Calculated properties

Within DFT-HSE06, Mg2Mn5STe6 in R3m, rhombohedral (remark: not the ground state) is found to have a magnetization M of 1.8 μ_B/atom. VTaCB in P-6m2, hexagonal was studied in DFT-HSE06 (remark: doubtful: it includes the strain energy of another functional's geometry), where its E_form equals -0.3 eV/atom. Within WC, PtGe in R-3m is found to have a computed bandgap energy of 0.0 eV. Measurements on PtGe (phase not stated) find a band gap of 0 eV (a metal, no gap). Ba2IrZnN in P4/mmm, tetragonal (uniaxial [110] strain of -1%) was studied in DFT-HSE06, where its lowest optical-branch frequency at the BZ center (negative for an imaginary mode) equals 27.71 cm^-1. Cs2Sb2OTe3 in P1, triclinic was studied in DFT-r2SCAN, where its computed smallest direct gap equals 1.622 eV. Na3VS2Se2 in Cmm2, orthorhombic was studied in DFT-HSE06, where its computed bandgap energy equals 2.8 eV. Sr3ZnN2O in P4/mmm, tetragonal was studied in LAK (remark: doubtful: it includes the strain energy of another functional's geometry), where its E_form equals -1.4 eV/atom. Within PET-MAD-S 1.6 (machine-learned potential), anatase titanium dioxide in I41/amd, tetragonal is found to have a lattice thermal conductivity at 300 K, averaged over x, y and z of 8.696 W/(m·K), an in-plane (⊥ c) lattice thermal conductivity at 300 K of 10.36 W/(m·K), a c-axis lattice thermal conductivity at 300 K of 5.373 W/(m·K) and an average lattice thermal conductivity of the isotopically pure crystal at 300 K of 8.721 W/(m·K). Measurements on TiO2 (I41/amd) find a thermal conductivity of 13.9 W/(m K) (film, 345 nm, in the basal plane, 295 K, beam-offset time-domain thermoreflectance) and a thermal conductivity of 4.3 W/(m K) (film, 345 nm, along c, 295 K, time-domain thermoreflectance). Measurements on TiO2 (anatase, I41/amd) find a thermal conductivity of 5.7 W/(m K) (300 nm polycrystalline sputtered film, through-thickness, electrical conductivity below 3 S/m, pulsed light heating thermoreflectance).